Compound & Symmetry & Theory & Result & experiment \\
\hline
PtSc$_{2}$ & Pnma, No. 62 & DFT-r2SCAN & mean ε2 of the transitions between bands from 800 to 2500 nm 28.0; mean absorption of a small sphere in water from 700 to 1350 nm 6.4 μm² per μm³; mean absorption of a small sphere in water from 400 to 700 nm 18.6 μm² per μm³ & - \\
RhTi & Pnma, No. 62 & DFT-r2SCAN & energy of formation -0.76 eV/atom & RhTi (phase not stated): formation enthalpy = -143 kJ/mol, or -0.741 eV/atom (calorimetry at 1400 K, high-temperature mixing calorimetry) \\
Zn$_{2}$Mo & Fd$\bar{3}$m, No. 227 & DFT-r2SCAN & energy of formation -0.02 eV/atom & - \\
hexagonal Ge$_{2}$Sb$_{2}$Te$_{5}$ & - & r2SCAN+D4 & energy of formation -0.08 eV/atom & formation enthalpy = -96.16 kJ/mol, or -0.1107 eV/atom (layered tetradymite-like, 298 K, silver-saturated, extrapolated from 455-505 K, EMF of galvanic cells) \\
Cu$_{2}$CaSi$_{2}$ & I4/mmm, No. 139 & anisotropic Eliashberg theory in PBEsol & superconducting temperature by anisotropic Eliashberg theory 0.0 K & - \\
SnIn$_{7}$Ca & Fmm2, No. 42 & DFT-r2SCAN & share of sunlight that a flat surface absorbs 16 %; plasmonic quality −ε1/ε2 at 633 nm 1.63; reflectance at 633 nm 84 %; transmittance of daylight through a film 10 nm thick 17 %; contrast of the reflectance between polarisations at 633 nm 4 points; mean ε2 of the transitions between bands from 800 to 2500 nm 92.0 & - \\
Tc$_{2}$Zr & Fd$\bar{3}$m, No. 227 & PBEsol, harmonic & lowest optical phonon at Γ (negative if imaginary) by PBEsol 138 cm⁻¹; highest phonon at Γ without the LO shift by PBEsol 305 cm⁻¹; lowest phonon among the waves that double the cell (negative if imaginary) by PBEsol 72 cm⁻¹; most imaginary phonon (negative, or 0 if there is none) by PBEsol 0 cm⁻¹; top of the phonon spectrum by PBEsol 305 cm⁻¹; mean phonon frequency by PBEsol 152 cm⁻¹ & - \\
delta-AlO$_{2}$H & Pmn2$_{1}$, No. 31 & DFT-HSE06 & calculated least direct gap 7.86 eV & - \\
YKTe$_{2}$ & R$\bar{3}$m, No. 166 & r2SCAN+rVV10 & lowest optical vibration at Γ 94 cm⁻¹; highest vibration at Γ, with the longitudinal shift 197 cm⁻¹ & - \\
Hg$_{2}$Pd$_{3}$S$_{2}$ & R$\bar{3}$m, No. 166 & DFT-r2SCAN & volume 19.4 Å³/atom & - \\
elpasolite InAgCs$_{2}$Cl$_{6}$ & - & r2SCAN+rVV10 & volume 28.3 Å³/atom & volume = 28.68 Å³/atom (213 K, diffraction) \\
SnCo$_{2}$Th$_{2}$ & Immm, No. 71 & DFT-r2SCAN & largest atomic moment 1.34 μB; magnetisation 0.00 T; size of the spin polarisation at Fermi level 0.0 %; lead of parallel spins over the best other order -24 meV per magnetic atom & - \\